## AgGaPH (P3m1), on the lattice of KGaPH
SOGGA11-X results
calculated band gap: 3.09 eV

## MgCd4O5 (I4/m), +1% biaxial strain in the (100) plane
GGA-PBEsol results
volume: 12.4 Å³/atom

## BaSrMo2O8 (Pm), (100) biaxial strain, ε = +1.6%
HSE results
calculated smallest direct gap: 5.658 eV
energy relative to the unstrained cell: 1.282 meV/atom
mean in-plane stress, positive in tension: 0.787 GPa
expt.: BaSrMo2O8 (alloy, I41/a): band gap 4.71 eV (nanostructure, UV-visible absorption)

## PdGe (P2_13)
SevenNet-0 (machine-learned potential) results
volume: 16.3 Å³/atom
expt.: PdGe (Pnma): volume 15.75 Å³/atom (diffraction)

## LaAgMg4In (P4/mmm)
PBEsol+D3(BJ) results
remark: doubtful: the cell and its end members may not have kept one structure
energy of mixing from LaAgIn5 and LaAgMg5 in the P4/mmm structure: -112.8 meV/atom

## Zn3CdO2S2 (C2), +1% biaxial strain in the (001) plane
r²SCAN results
longest distance from Cd to its first shell of neighbours: 2.512 Å
strain normal to the (001) plane: -1.196 %

## Si (Ia-3), at 3 GPa
GGA-PBEsol results
remark: doubtful: two programs disagree under PBEsol; metallic, and in good metals electrons carry most of the heat; the lattice part leaves out scattering by electrons, so may be too high
mean lattice thermal conductivity at 300 K: 11.63 W/(m K)
mean lattice thermal conductivity at 300 K with a single isotope of each element: 11.76 W/(m K)
expt.: Si (Ia-3) at ambient pressure: thermal conductivity 20 W/(m K) (polycrystal, 300 K, measured total)

## 2H-CuAlO2 (P6_3/mmc)
HSE results
calculated smallest direct gap: 3.968 eV

## CsSnF3 (R3c)
GGA-PBEsol results
static dielectric constant: 8.0

## chalcopyrite ZnSiAs2 (I-42d)
M11-L results
calculated band gap: 1.70 eV
expt.: band gap 1.7 eV

## dolomite-type CdMgC2O6
HSEsol results
volume: 10.1 Å³/atom
expt.: volume 10.30 Å³/atom (diffraction)

## In4PAs2Sb (P-42m)
GGA-PBEsol results
volume: 29.0 Å³/atom

## NbS (P-6m2), (10-10) biaxial strain, ε = +1%
SevenNet-0 (machine-learned potential) results
volume: 16.0 Å³/atom
expt.: unstrained NbS (P-6m2): volume 15.55 Å³/atom (diffraction)

## YRuGa (P-6m2)
BEEF-vdW results
density of states within about 0.2 eV of the Fermi level: 0.706 states/eV per atom
mean Fermi velocity: 4.654 10⁵ m/s

## Cd4Zn3S5Te2 (R3m), under 4.5 GPa
Stillinger-Weber (force field) results
remark: without LO-TO splitting
highest zone-center phonon frequency: 475 cm-1

## Ir2Ni (P-3m1), +2% strain along the [11-20] axis, no transverse cell relaxation
HISS results
calculated band gap: 0.00 eV

## SiC (P3m1), +1.5% uniaxial strain parallel to [11-20]
PET-OMAD-S (machine-learned potential) results
lowest optical phonon at the zone centre (negative if imaginary): 159.5 cm⁻¹

## TaP (Cmcm)
r²SCAN results
remark: without LO-TO splitting
highest zone-center phonon frequency: 405 cm-1
expt.: TaP (I41md): highest zone-centre phonon 411 cm⁻¹ (single crystal, Raman at room temperature)

## SrZn2O3 (Immm), -3% biaxial strain in the (001) plane
vdW-DF2 results
volume: 13.0 Å³/atom

## Nb5WC3 (P3m1)
GGA-PBEsol results
shear modulus (Hill average): 116.6 GPa
Young's modulus (Hill average): 302.6 GPa
elastic constant C11: 456.6 GPa
elastic constant C12: 150.7 GPa
elastic constant C13: 141.2 GPa
elastic constant C33: 462.2 GPa

## CaMg6La (P-6m2)
PET-OMat-S (machine-learned potential) results
lowest optical phonon at the zone centre (negative if imaginary): 65.88 cm⁻¹

## Ca2PtP (Amm2)
SCAN results
calculated band gap: 0.00 eV

## MgTe (P3m1)
HSE results
calculated band gap: 3.30 eV
expt.: MgTe (phase not stated): band gap 3.49 eV

## BaCuZnGa2 (I-4m2)
r²SCAN+SOC results
formation energy: -0.31 eV/atom

## Ca2RuZn3 (R-3m)
HSE results
bulk modulus: 71 GPa

## WVCSi (Pmm2)
PET-MAD-S 1.6 (machine-learned potential) results
remark: without LO-TO splitting
highest zone-center phonon frequency: 682 cm-1

## AuTeH (P-1)
r²SCAN+D3(BJ) results
lowest optical phonon at the zone centre (negative if imaginary): 43.64 cm⁻¹

## BaSr2CaSe4 (P2/m)
r²SCAN results
remark: without LO-TO splitting
highest zone-center phonon frequency: 187 cm-1

## Sc6Zn2HgAl3 (Cmmm)
r²SCAN+SOC results
calculated band gap: 0.00 eV

## Cd2SnSiAs4 (I-42m), +2.4% uniaxial strain parallel to [100]
r²SCAN results
lowest optical phonon at the zone centre (negative if imaginary): 49.20 cm⁻¹

## ZrS2 (Fd-3m)
MACE-MPA-0 (machine-learned potential) results
remark: without LO-TO splitting
highest zone-center phonon frequency: 311 cm-1
expt.: ZrS2 (P-3m1): highest zone-centre phonon 335 cm⁻¹ (Raman at room temperature)

## Ti4GaO2S (P-6m2)
LDA results
volume: 11.8 Å³/atom